Computed values

Crystal; Space group; System; lab value; Functional; Remark; Result
CrAl2; P6/mmm, No. 191; -; -; RPBE; -; "density of electronic states g(E) within roughly 0.2 eV on either side of the Fermi level 0.707 states/eV per atom; mean Fermi speed 2.567 10⁵ m/s"
ordered CdSe0.5Te0.5; R-3m, No. 166; -; -; LDA; -; "density of electronic states g(E) within roughly 0.2 eV on either side of the Fermi level 0.338 states/eV per atom; mean Fermi speed 4.832 10⁵ m/s"
Sr2HfTaO6; P4/mmm, No. 123; +4.5% shear strain between [001] and [110]; -; PBE; -; "density of electronic states g(E) within roughly 0.2 eV on either side of the Fermi level 0.209 states/eV per atom; energy relative to the unstrained structure 5.256 meV atom⁻¹; σ_shear 2.727 GPa"
AgCu5Al2; R-3m, No. 166; -; -; PBEsol; -; density of electronic states g(E) within roughly 0.2 eV on either side of the Fermi level 0.267 states/eV per atom
NbSn2S6; P-3m1, No. 164; -; -; PBE+D3(BJ); -; density of electronic states g(E) within roughly 0.2 eV on either side of the Fermi level 0.267 states/eV per atom
6R-CaSi2; R-3m, No. 166; -; -; TPSS; -; density of electronic states g(E) within roughly 0.2 eV on either side of the Fermi level 0.164 states/eV per atom
Ca2RuSnO6; P4/mmm, No. 123; -; -; PBE; -; density of electronic states g(E) within roughly 0.2 eV on either side of the Fermi level 0.295 states/eV per atom
AuGaTe2; R-3m, No. 166; -; -; PBE; -; "density of electronic states g(E) within roughly 0.2 eV on either side of the Fermi level 0.529 states/eV per atom; mean Fermi speed 8.131 10⁵ m/s"
CSi7; R3m, No. 160; -; -; PBE; -; density of electronic states g(E) within roughly 0.2 eV on either side of the Fermi level 0.063 states/eV per atom
cubic double perovskite Ba2FeMoO6; -; +0.75% uniaxial strain along [111]; unstrained Ba2FeMoO6 (Fm-3m): ordered moment = 4.1 μB (for Fe, 10 K, neutron powder diffraction); LDA+U; -; "density of electronic states g(E) within roughly 0.2 eV on either side of the Fermi level 0.176 states/eV per atom; spin polarization around the Fermi energy -98.61 %; maximum atom-resolved spin moment 3.963 μ_B"
Bi2TiAlO6; Fm-3m, No. 225; -; -; PW91; doubtful; density of electronic states g(E) within roughly 0.2 eV on either side of the Fermi level 0.348 states/eV per atom
Pb3Si5; P3m1; +1.5% shear strain between [11-20] and [1-100]; -; LDA; -; "density of electronic states g(E) within roughly 0.2 eV on either side of the Fermi level 0.264 states/eV per atom; energy relative to the unstrained structure 0.336 meV atom⁻¹; σ_shear 0.373 GPa"